First-principles data

monoclinic C6H4Br2O2S (Cc) / hybrid DFT (HSE06) / calculated smallest valence-to-conduction band separation at the same k-point: 4.10 eV / calculated band-gap energy (incl. SOC): 3.99 eV
monoclinic ordered Rb1.5K0.5CeSe3 (C2/m) / hybrid DFT (HSE06) / calculated smallest valence-to-conduction band separation at the same k-point: 1.80 eV / calculated band-gap energy (incl. SOC): 1.52 eV / calculated smallest direct gap including spin–orbit coupling (SOC): 1.58 eV
C12H13O9Rb (P-1) / hybrid DFT (HSE06) / calculated smallest valence-to-conduction band separation at the same k-point: 5.55 eV / calculated band-gap energy (incl. SOC): 5.52 eV
orthorhombic SrNiUSe3 (Cmcm) / hybrid DFT (HSE06) / calculated smallest valence-to-conduction band separation at the same k-point: 1.02 eV
monoclinic KCaTiCl6 (C2/c) / hybrid DFT (HSE06) / calculated smallest valence-to-conduction band separation at the same k-point: 2.80 eV
triclinic Ho4Zr3O12 (P-1) / hybrid DFT (HSE06) (remark: 4f levels left out) / calculated smallest valence-to-conduction band separation at the same k-point: 5.99 eV
rhombohedral BSeF (R3m) / hybrid DFT (HSE06) / calculated smallest valence-to-conduction band separation at the same k-point: 5.10 eV / calculated band-gap energy (incl. SOC): 3.92 eV / calculated smallest direct gap including spin–orbit coupling (SOC): 4.97 eV
triclinic CuPH2Se4 (P1) / DFT (r2SCAN) / calculated smallest valence-to-conduction band separation at the same k-point: 1.59 eV
triclinic Ni2CoSbO6 (P1) / hybrid DFT (HSE06) / calculated smallest valence-to-conduction band separation at the same k-point: 2.37 eV / calculated band-gap energy (incl. SOC): 2.28 eV
orthorhombic Rb5OBrCl2 (Immm) / r2SCAN+rVV10 / calculated smallest valence-to-conduction band separation at the same k-point: 1.00 eV
Li2NiBr4 (Cmmm) / r2SCAN+U / calculated smallest valence-to-conduction band separation at the same k-point: 2.82 eV
monoclinic Ca3Sm2UP6 (C2/m) / hybrid DFT (HSE06) (remark: 4f levels left out) / calculated smallest valence-to-conduction band separation at the same k-point: 1.31 eV
orthorhombic Na3GaBr4 (Cmmm) / hybrid DFT (HSE06) / calculated smallest valence-to-conduction band separation at the same k-point: 4.02 eV / calculated band-gap energy (incl. SOC): 3.95 eV
trigonal CsTlRhCl6 (P312) / hybrid DFT (HSE06) / calculated smallest valence-to-conduction band separation at the same k-point: 0.92 eV
C20H36Cl2CuN12O8 (P-1) / hybrid DFT (HSE06) / calculated smallest valence-to-conduction band separation at the same k-point: 3.62 eV
rhombohedral CoSc7I12 (R-3) / hybrid DFT (HSE06) / calculated smallest valence-to-conduction band separation at the same k-point: 0.80 eV / calculated band-gap energy (incl. SOC): 0.75 eV / calculated smallest direct gap including spin–orbit coupling (SOC): 0.80 eV
monoclinic calcium tellurate (P2_1/c) / hybrid DFT (HSE06) / calculated smallest valence-to-conduction band separation at the same k-point: 3.68 eV / calculated band-gap energy (incl. SOC): 3.51 eV / calculated smallest direct gap including spin–orbit coupling (SOC): 3.68 eV
rhombohedral Cu2NiTi3S8 (R-3m) / hybrid DFT (HSE06) / calculated smallest valence-to-conduction band separation at the same k-point: 0.13 eV
RbMnZnH6 (P-6m2) / hybrid DFT (HSE06) / calculated smallest valence-to-conduction band separation at the same k-point: 2.12 eV
monoclinic SrBiMnSbO6 (Pc) / hybrid DFT (HSE06) / calculated smallest valence-to-conduction band separation at the same k-point: 3.74 eV / calculated band-gap energy (incl. SOC): 3.23 eV
monoclinic Cs2RuF8 (C2/m) / hybrid DFT (HSE06) / calculated smallest valence-to-conduction band separation at the same k-point: 3.42 eV
orthorhombic lithium cuprate (Immm) / hybrid DFT (HSE06) / calculated smallest valence-to-conduction band separation at the same k-point: 3.95 eV
orthorhombic Rb2TlCo2F7 (Imm2) / r2SCAN+U / calculated smallest valence-to-conduction band separation at the same k-point: 3.96 eV / calculated band-gap energy (incl. SOC): 3.92 eV
monoclinic Tl2U2TiS6 (C2/m) / hybrid DFT (HSE06) / calculated smallest valence-to-conduction band separation at the same k-point: 0.83 eV
monoclinic Fr2VOF4·H2O (C2/c) / hybrid DFT (HSE06) / calculated smallest valence-to-conduction band separation at the same k-point: 4.15 eV / calculated band-gap energy (incl. SOC): 4.15 eV
cubic indium germanate (Fd-3m) / hybrid DFT (HSE06) / calculated smallest valence-to-conduction band separation at the same k-point: 3.12 eV / calculated band-gap energy (incl. SOC): 3.09 eV; vs measured: In2Ge2O7 (C2/m): band gap 4.43 eV
monoclinic Ba3Sr2CaO6 (C2/m) / hybrid DFT (HSE06) / calculated smallest valence-to-conduction band separation at the same k-point: 3.95 eV / calculated band-gap energy (incl. SOC): 3.92 eV
monoclinic La4N2Te2S (C2/m) / hybrid DFT (HSE06) / calculated smallest valence-to-conduction band separation at the same k-point: 1.22 eV / calculated band-gap energy (incl. SOC): 1.10 eV / calculated smallest direct gap including spin–orbit coupling (SOC): 1.10 eV
orthorhombic CaCu3O4 (Cmmm) / DFT (r2SCAN) / calculated smallest valence-to-conduction band separation at the same k-point: 1.04 eV
rhombohedral CoFe3Sb2(PO4)6 (R3) / hybrid DFT (HSE06) / calculated smallest valence-to-conduction band separation at the same k-point: 2.74 eV / calculated band-gap energy (incl. SOC): 2.68 eV
trigonal YH2Br (P-3m1) / hybrid DFT (HSE06) / calculated smallest valence-to-conduction band separation at the same k-point: 2.69 eV / calculated band-gap energy (incl. SOC): 2.38 eV
hexagonal silicon dioxide (P6_322) / GW (G0W0@r2SCAN) / calculated smallest valence-to-conduction band separation at the same k-point: 9.49 eV / quasiparticle weight at the valence band maximum: 0.83 / Z_CBM: 0.89; vs measured: SiO2 (P42/mnm): optical gap 8.75 eV (single crystal, 290 K, optical absorption threshold)